PET-OMAD-S+D3(BJ) (machine-learned potential) run on cubic BTO, ε_[110] = +1.5%, uniaxial finished: energy relative to the unstrained cell = 2.501 meV/atom, uniaxial stress, positive in tension = 4.299 GPa
PBE+D3(BJ) run on Hf2S2TeSe (P3m1, #156), ε_biax = +2.4% in the (0001) plane finished: volume = 24.8 Å³/atom
DFT (PBEsol) run on ordered NiP0.5As0.5 (P-6m2, #187), ε_biax = +3% in the (0001) plane finished: lattice constant a = 3.602 Å, lattice constant c = 4.791 Å, density = 6.889 g/cm³, mean distance to the nearest neighbour = 2.367 Å, shortest distance from Ni to its first shell of neighbours = 2.334 Å, longest distance from Ni to its first shell of neighbours = 2.457 Å
optB88-vdW run on GeBi2Te4 (R-3m, #166) finished: volume = 33.4 Å³/atom [observed: volume 29.61 Å³/atom (diffraction)]
DFT (PBEsol) run on NbTiCN (R3m, #160) finished: density of states within about 0.2 eV of the Fermi level = 0.337 states/eV per atom, mean Fermi velocity = 6.406 10⁵ m/s, Drude plasma energy (mean over directions) = 6.502 eV, Drude plasma energy (in the basal plane) = 7.078 eV, Drude plasma energy (along c) = 5.160 eV, resistivity times mean free path, ρλ (mean over directions) = 8.470 10⁻¹⁶ Ω m²
DFT (PBEsol) run on α-cristobalite germania (P4_12_12, #92) finished: electron effective mass = 0.43 m_e
DFT (PBEsol) run on Ba2AlTaO6 (barium aluminum tantalate) (Fm-3m, #225) finished: volume = 12.5 Å³/atom
MACE-MPA-0 (machine-learned potential) run on Ti-Ta-Al compound TiTaAl2 (C2/m, #12) finished: formation energy = -0.33 eV/atom